{"compound": "one Hf atom on free-standing monolayer 1H-WS2 with O in place of one S of the upper face", "method": "HSE06+rVV10 on r2SCAN+rVV10 geometries", "remark": "the same calculation in r2SCAN+rVV10 missed its lab check", "E_TS − E_free atom for penetration through the sheet [eV]": -0.46, "relative energy of the pass-through transition state (zero: adatom on pristine sheet) [eV]": 1.53}
{"compound": "the intermediate in the aqueous cleavage of the Si-O bond of SiH2(OSiH3)-OSiH3 (a cluster model of hydrogen silsesquioxane) by OH⁻", "system": "3 further explicit waters, etchant at 1 mol/L, associative path; at this point: adduct", "method": "ωB97M-V/SMD//B3LYP-D4", "Si(central)–O(leaving) Wiberg index": 0.50, "IAO charge on the central Si atom [e]": 1.32, "IAO charge q(O) of the leaving atom [e]": -1.02}
{"compound": "ZrO2:Ba (Pca2₁, 9.38% cation-site substitution, 4.69% of O sites vacant for charge balance)", "system": "zero stress, one Zr29Ba3O61 special quasirandom structure (SQS)", "method": "r2SCAN+rVV10", "remark": "the polar phase is strongly distorted", "average QTAIM atomic charge of Ba [e]": 1.54, "average QTAIM atomic charge of Zr [e]": 2.67, "average QTAIM atomic charge of O [e]": -1.35}
{"compound": "heavily sulfur-doped β-Ga2O3 (C2/m) with dopants occupying 2.78% of the oxygen sites (1.6×10²¹ atoms/cm³)", "system": "periodic array of neutral dopants, site beside 3 Ga (1 of them tetrahedral), at the undoped r2SCAN lattice, no spin-orbit coupling", "method": "HSE06 on r2SCAN geometries", "remark": "not checked against measurements; the valence band edge is ill-defined", "doping-induced shift of the lowest sublevel of the split valence band edge [eV]": -0.127, "share of the valence-band-edge spectral weight in the lowest split level [%]": 68, "doping-induced shift of the second-lowest VBM-derived level [eV]": 0.687, "SW of the 2nd-lowest VBM sublevel [%]": 19}
{"compound": "surface-hydroxylated α-Al2O3(0001) with bridge-bonded OH at an areal density of 15.3 nm⁻²", "system": "band of the bend of OH bonded to two Al (the higher in wavenumber of 2 such; 2 modes per cell) at the reacting site after the step O-H* + HfCl4 → O-HfCl3* + HCl, supercell cross-section 1.4 nm²", "method": "rev-vdW-DF2", "remark": "not checked against measurements; the product may have lower forms", "absolute IR intensity A per cell (E-field perpendicular to the surface) [km/mol]": 37}
{"compound": "amorphous 4:2:3 indium-gallium-zinc oxide", "system": "Zn atom (bonded to 5 O; 3.54 Å from the defect) at interstitial H (charge +1; as a hydroxyl; nearest metals In at 2.6 Å, In at 2.7 Å, Zn at 2.9 Å, In at 3.2 Å and In at 3.3 Å)", "method": "LAK on r2SCAN geometries", "remark": "such values missed their lab check; a learned potential made the glass", "⁶⁷Zn C_Q [MHz]": 22.6}
{"compound": "epsilon-Ti2N", "space_group": "P42/mnm", "method": "RPBE//rev-vdW-DF2", "remark": "not checked against measurements", "ΔH_f [eV per atom]": -1.2, "experiment": "formation enthalpy -397.4 kJ/mol (handbook value quoted as experimental)"}
{"compound": "gas-phase reaction between RuOF4 and atomic H yielding RuOF3 and HF by abstraction", "method": "r2SCAN-D4 on a saddle from the learned potential OrbMol-v2", "remark": "not checked against measurements; DFT didn't confirm this saddle", "relative electronic energy of the doublet TS (separated reactants = 0) [kJ/mol]": 9.1}